According to PET-OMat-S (machine-learned potential), PbSiGe₂ in Cm (remark: without LO-TO splitting) has a highest phonon wavenumber at q = 0 (without LO–TO splitting) of 411 cm⁻¹. According to PBEsol, Pb2BiTaO6 in Amm2 (+3% biaxial strain in the (100) plane) has an E_strain of 6.894 meV atom⁻¹ and an average in-plane normal stress (+ tensile, − compressive) of 2.318 GPa. According to WC, a 2D slab of TaSe₂ (ε_yy = +2%, other strain components zero, y in-plane and ⊥ shortest lattice vector) has a work function of 5.46 eV. According to vdW-DF-cx, CuAlAsCl in R3m ((0001)-plane biaxial strain: +1.2%) has a cell volume per atom of 22.3 A^3/atom. At the LDA level, Ta₂SSe₃ in R3m ((0001)-plane biaxial strain: -3%) shows a N(E) within ~0.4 eV of E_F of 0.643 states/eV per atom. At the LAK level, A15 Cr₃Si ((111)-plane biaxial strain: -3.6%) shows a cell volume per atom of 11.0 A^3/atom. When unstrained Cr3Si (Pm-3n) is measured, the volume is 11.81 Å³/atom (diffraction). According to LDA, a sheet of SnSSe (+0.75% uniaxial strain in its plane, at right angles to a shortest lattice vector) has an IP of 6.34 eV. At the PBEsol level, AlSb (in the GaSb lattice) shows a Voigt–Reuss–Hill shear modulus of 29.14 GPa, an E_VRH of 75.10 GPa, a C11 of 85.81 GPa, a C12 of 45.91 GPa and a C44 of 37.56 GPa. Measurements on unstrained AlSb (F-43m) find a shear modulus of 31.9 GPa, a Young's modulus of 83 GPa (polycrystal, 298 K) and a C11 of 87.69 GPa (single crystal, 298 K). Measurements on unstrained AlSb (sphalerite, F-43m) find a C44 of 41.55 GPa (300 K, ultrasonic wave propagation). Measurements on unstrained AlSb (zinc blende, F-43m) find a C12 of 43.41 GPa (300 K). According to PBEsol, ZnSnPAs in I2₁2₁2₁ ((001)-plane biaxial strain: +2%) (remark: doubtful: the gap is so narrow that the bands may be crossed or inverted) has a calculated lowest direct band-gap energy E_dir of 0.026 eV. At the PET-MAD-S 1.6+D3(BJ) (machine-learned potential) level, BaSiN₂ in R3m (remark: doubtful: the cell is unstable against strain in DFT) shows a C11 of 146.8 GPa, a C12 of 76.55 GPa, a C13 of 40.07 GPa, a C33 of 232.8 GPa and a C44 of -42.73 GPa. At the LDA level, HfNbS₄ in I4̄m2 (P = 5 GPa) shows a N(E) within ~0.2 eV of E_F of 0.340 states/eV per atom. At the PBEsol level, Ca₂CuFeO₄ in P4/mmm shows a N(E) within ~0.2 eV of E_F of 0.425 states/eV per atom, a spin polarization near the Fermi level of -55.68 % and a highest spin magnetic moment among all atomic sites of 2.587 Bohr magnetons.